Calculated properties

Within PBE, MoReS₂Se₂ (P6̄m2) is found to have a density of electronic states g(E) within roughly 0.2 eV on either side of the Fermi level of 0.476 states/eV per atom.
C₄Hf₂NbTa (C2/m) (-1.5% biaxial strain in the (001) plane, other dimensions held) was studied in BLYP, where its density of electronic states g(E) within roughly 0.2 eV on either side of the Fermi level equals 0.292 states/eV per atom.
CoPt (Imm2) was studied in rSCAN, where its density of electronic states g(E) within roughly 0.2 eV on either side of the Fermi level equals 0.666 states/eV per atom, its spin polarization near E_F equals -61.74 % and its largest atomic spin magnetic moment equals 2.083 μ_B. When CoPt (CuAuI type, P4/mmm) is measured, the ordered moment is 1.6 μB (for Co, ordered).
Within PBEsol, C₄NbWZr₂ (C2/m) (-2.4% uniaxial strain along [100]) is found to have a density of electronic states g(E) within roughly 0.2 eV on either side of the Fermi level of 0.349 states/eV per atom, a strain energy of 9.385 meV per atom and a longitudinal stress in uniaxial tension (+) or compression (−) of -10.57 GPa.
Co₂FePd (P4mm) was studied in LDA, where its density of electronic states g(E) within roughly 0.2 eV on either side of the Fermi level equals 0.903 states/eV per atom, its avg. Fermi velocity v_F equals 3.248 10⁵ m/s, its spin polarization near E_F equals -60.38 % and its largest atomic spin magnetic moment equals 2.693 μ_B.
Within PBEsol, TiSi (titanium monosilicide) (Cmmm) (at 5 GPa) is found to have a density of electronic states g(E) within roughly 0.2 eV on either side of the Fermi level of 0.509 states/eV per atom.
ZrAl3-type Pd3Tl (I4/mmm) (+1.5% biaxial strain in the (110) plane) was studied in PBEsol (remark: doubtful), where its density of electronic states g(E) within roughly 0.2 eV on either side of the Fermi level equals 0.374 states/eV per atom.
HfNbO4 (P-4m2) was studied in PBEsol, where its density of electronic states g(E) within roughly 0.2 eV on either side of the Fermi level equals 0.651 states/eV per atom.
Within r²SCAN, Nb₂Se₃ (P2₁/m) is found to have a density of electronic states g(E) within roughly 0.2 eV on either side of the Fermi level of 0.465 states/eV per atom.
Within PBEsol, N₃Sc₂Y (I4/mmm) (on the lattice of Sc2InN3) is found to have a density of electronic states g(E) within roughly 0.2 eV on either side of the Fermi level of 0.033 states/eV per atom.
AlAsFeN (P3m1) was studied in LDA (remark: not the ground state), where its density of electronic states g(E) within roughly 0.2 eV on either side of the Fermi level equals 0.887 states/eV per atom, its avg. Fermi velocity v_F equals 2.824 10⁵ m/s, its spin polarization near E_F equals -46.38 % and its largest atomic spin magnetic moment equals 2.824 μ_B.
Hf₂N₄NbZr (Cmmm) (-4.5% uniaxial strain along [001]) was studied in PBE, where its density of electronic states g(E) within roughly 0.2 eV on either side of the Fermi level equals 0.344 states/eV per atom.
Within PBE, CaPd2Si2 (I4/mmm) (on the lattice of YPd2Si2) is found to have a density of electronic states g(E) within roughly 0.2 eV on either side of the Fermi level of 0.533 states/eV per atom, a polarization-averaged intraband plasma energy of 4.989 eV, an intraband plasma frequency ω_p (E ∥ ab) of 4.851 eV, a ħω_p,c of 5.253 eV, a ρ × λ (directional average) of 11.22 10⁻¹⁶ Ω m² and a resistivity–mean free path product in the basal plane of 10.96 10⁻¹⁶ Ω m².
Within LAK, N₃NbTaTi (Imm2) is found to have a density of electronic states g(E) within roughly 0.2 eV on either side of the Fermi level of 0.327 states/eV per atom.
Within PBE, F₂LaP₂Ta (R3̄m) (remark: doubtful) is found to have a density of electronic states g(E) within roughly 0.2 eV on either side of the Fermi level of 0.059 states/eV per atom.
Within LDA, B₂CoFeNi₂ (Fmm2) (+2.25% shear strain between [100] and [010]) is found to have a density of electronic states g(E) within roughly 0.2 eV on either side of the Fermi level of 0.873 states/eV per atom, a spin polarization near E_F of -40.48 % and a largest atomic spin magnetic moment of 2.223 μ_B.
Within r²SCAN, CuPt-ordered AsGa₂Sb (+3% uniaxial strain along [0001]) (remark: doubtful) is found to have a density of electronic states g(E) within roughly 0.2 eV on either side of the Fermi level of 0.013 states/eV per atom.
Within PBEsol, HfTi2VSi4 (Pmm2) (at 2 GPa) is found to have a density of electronic states g(E) within roughly 0.2 eV on either side of the Fermi level of 0.548 states/eV per atom.
Within PBE, CuFeH₄ (Cmmm) is found to have a density of electronic states g(E) within roughly 0.2 eV on either side of the Fermi level of 0.430 states/eV per atom, a spin polarization near E_F of -63.34 % and a largest atomic spin magnetic moment of 1.808 μ_B.
Within LDA, CoGe₄Ni₂Ru (Pm) is found to have a density of electronic states g(E) within roughly 0.2 eV on either side of the Fermi level of 0.399 states/eV per atom.
L21 InMnNi₂ was studied in WC, where its density of electronic states g(E) within roughly 0.2 eV on either side of the Fermi level equals 0.665 states/eV per atom, its avg. Fermi velocity v_F equals 4.656 10⁵ m/s, its spin polarization near E_F equals -34.45 % and its largest atomic spin magnetic moment equals 3.471 μ_B. Experimentally, InMnNi2 (Fm-3m) has an ordered moment of 3.7 μB (for Mn, 15 K, XMCD).
AuBi3 (P4/mmm) (at 1 GPa) was studied in WC, where its density of electronic states g(E) within roughly 0.2 eV on either side of the Fermi level equals 0.461 states/eV per atom and its avg. Fermi velocity v_F equals 11.14 10⁵ m/s.
An isolated sheet of MoSSe₃Sn was studied in r²SCAN+SOC, where its density of electronic states g(E) within roughly 0.2 eV on either side of the Fermi level equals 0.343 states/eV per atom.
Cr3Si-type Nb₃Sb (+1.6% uniaxial strain along [001]) was studied in PBE (remark: doubtful), where its density of electronic states g(E) within roughly 0.2 eV on either side of the Fermi level equals 0.494 states/eV per atom.
CoNiAl2 (P4/mmm) (at 1.5 GPa) was studied in PBEsol, where its density of electronic states g(E) within roughly 0.2 eV on either side of the Fermi level equals 0.549 states/eV per atom and its avg. Fermi velocity v_F equals 3.855 10⁵ m/s.
VSnSe4 (P-3m1) (-3.6% biaxial strain in the (0001) plane) was studied in PBE+D3(BJ) (remark: doubtful: the average over energy may be far from the value at the Fermi level itself, and can even change the other way), where its density of electronic states g(E) within roughly 0.2 eV on either side of the Fermi level equals 0.359 states/eV per atom.
LuNi₂B₂C (lutetium nickel borocarbide) (I4/mmm) (at 2 GPa) was studied in PBE, where its density of electronic states g(E) within roughly 0.2 eV on either side of the Fermi level equals 0.491 states/eV per atom.
Within LDA, SiSn₃ (P3m1) (-2.25% uniaxial strain along [0001], other dimensions held) is found to have a density of electronic states g(E) within roughly 0.2 eV on either side of the Fermi level of 0.097 states/eV per atom.
Within rVV10, PtTaTe₄ (P2/m) (at 6 GPa) is found to have a density of electronic states g(E) within roughly 0.2 eV on either side of the Fermi level of 0.572 states/eV per atom.
LiS₄Zr₂ (C2/m) was studied in vdW-DF-cx, where its density of electronic states g(E) within roughly 0.2 eV on either side of the Fermi level equals 0.349 states/eV per atom.
Within rev-vdW-DF2, Heusler FeRu₂Sn is found to have a density of electronic states g(E) within roughly 0.2 eV on either side of the Fermi level of 0.607 states/eV per atom, an avg. Fermi velocity v_F of 3.569 10⁵ m/s, a spin polarization near E_F of 52.46 %, a Voigt–Reuss–Hill shear modulus of 91.01 GPa, a Hill-averaged Young's modulus of 239.0 GPa and a C11 of 305.4 GPa.
BScSe₃ (I4̄m2) (-1.5% biaxial strain in the (001) plane) was studied in PBE, where its density of electronic states g(E) within roughly 0.2 eV on either side of the Fermi level equals 0.265 states/eV per atom, its strain energy equals 7.067 meV per atom and its direction-averaged in-plane stress σ_ip (positive for tension) equals -3.344 GPa.